Simulation summary

Nb2Fe3Co (R-3m) was studied in MACE-MPA-0 (machine-learned potential), where its E$_{form}$ equals -0.15 eV per atom.

Within MACE-MPA-0 (machine-learned potential), Co3 Fe3 Pd4 (P3m1) is found to have an E$_{form}$ of 0.06 eV per atom.

Within r²SCAN, Hf2RuAl3 (P63/mmc) (+2.4% uniaxial strain along [11-20]) is found to have a unit cell dimension a of 5.238 angstrom, a c-axis lattice parameter of 8.402 angstrom, a density of 8.834 g cm⁻³, a mean distance to the closest neighbouring atom of 2.716 angstrom, a shortest Ru–X distance (X in the first shell) of 2.585 angstrom and a longest center-to-vertex distance in the Ru coordination polyhedron of 2.601 angstrom.

Heusler VCo$_2$Si was studied in LDA, where its electronic density of states near the Fermi level (within about 0.2 eV) equals 1.271 states/eV per atom, its ⟨v$_F$⟩ equals 1.814 10⁵ m/s, its spin polarization near the Fermi level equals -20.49 % and its largest local magnetic moment (spin contribution) equals 0.715 Bohr magnetons.

Ba1 Ca1 O6 Zr2 (Amm2) was studied in PBEsol, where its electron effective mass equals 0.74 mₑ.

alpha-CF$_4$ was studied in rVV10, where its theoretical energy band gap equals 9.01 eV.

Within PBEsol, Ag2PdAuSn2 (P4/nmm) (remark: without LO-TO splitting) is found to have a highest phonon wavenumber at q = 0 (without LO–TO splitting) of 186 cm⁻¹.

Within LDA, MnFeSe2 (P-4m2) (remark: doubtful) is found to have a spin-orbit-induced magnetic anisotropy energy (positive for an easy axis) of 0.066 meV atom⁻¹, a magnetocrystalline anisotropy constant K (K > 0 for an easy axis) of 0.621 MJ/m³ and an orbital moment of the most magnetic element of 0.026 Bohr magnetons.

Within r²SCAN, Ag2 As1 Sb1 Se4 (Imma) is found to have a mean atomic volume of 22.6 Å³ per atom.

Within HSE06, O5 Ta2 (C2/m) (at 6 gigapascals) is found to have a theoretical smallest valence-to-conduction band gap at the same k-point of 3.567 eV and a median optical excitation energy of 9.322 eV. In experiments on O5 Ta2 (Amm2) at ambient pressure, the band gap is 4.0 eV (powder, diffuse reflectance).

Ag2 Ra1 S4 Si1 (I222) was studied in PBEsol, where its mean atomic volume equals 23.1 Å³ per atom.

Ba2ZnBi2 (Cmc21) was studied in HSE06, where its mean atomic volume equals 38.5 Å³ per atom. As measured, Ba2ZnBi2 (Ibam) has a volume of 36.96 Å³/atom (200 K, diffraction).

Within PBEsol, F6 Ge1 Na1 Tl1 (F-43m) is found to have an E$_{form}$ of -2.47 eV per atom.

Within PBEsol+U, Au1 In3 Pt2 Y3 (P-62m) is found to have an electronic density of states near the Fermi level (within about 0.2 eV) of 0.535 states/eV per atom.

Cr1 Ni4 Te6 Zr1 (Pm) was studied in r²SCAN+rVV10 (remark: doubtful), where its mean atomic volume equals 23.2 Å³ per atom.

Within PBEsol, Ni3 Si4 (C2/m) ((010) plane strained biaxially by -1.2%) (remark: doubtful: the k-mesh, or the interpolation on it, may be too coarse) is found to have an electronic density of states near the Fermi level (within about 0.2 eV) of 0.326 states/eV per atom.

C2 Fe1 N3 Ti4 (R3m) was studied in revTPSS, where its electronic density of states near the Fermi level (within about 0.2 eV) equals 0.197 states/eV per atom.

delta-WN (P-6m2) (+3% uniaxial strain along [0001]) was studied in r²SCAN, where its mean atomic volume equals 10.3 Å³ per atom. Experiment gives unstrained WN (P-6m2) a volume of 10.23 Å³/atom (diffraction).

Within PBEsol, Cu1 Hf1 Zn1 (P-62m) is found to have an electronic density of states near the Fermi level (within about 0.2 eV) of 0.664 states/eV per atom.

Within PBEsol, Ir1 Lu2 Ru1 (Fm-3m) (using the Sc$_2$RuIr cell parameters) is found to have a single-crystal elastic constant C44 of 105.3 GPa, a Poisson's ratio (Hill) of 0.322, a longitudinal wave velocity of the polycrystalline aggregate of 4.785 km/s, a transverse sound velocity v$_t$ of the polycrystalline aggregate of 2.451 km/s and a θ$_D$ from the mean sound velocity of 324.2 K.

Within revTPSS, Ga5Bi2AsSb2 (I-4m2) is found to have an E$_{form}$ of -0.03 eV per atom.

InAl2B2As5 (R3m) was studied in PBEsol, where its mean atomic volume equals 20.1 Å³ per atom.

Bi2 O2 Se1 (I4/mmm) (-2.4% [100] uniaxial strain, lateral dimensions fixed) was studied in PET-OMat-S (machine-learned potential), where its elastic strain energy equals 5.439 meV atom⁻¹ and its applied uniaxial stress (σ > 0 for tension) equals -3.747 GPa.

Within r²SCAN, Li1 O8 P3 (C2/m) is found to have an orientationally averaged effective hole mass (harmonic average) of 1.733 mₑ and a median optical excitation energy of 13.84 eV.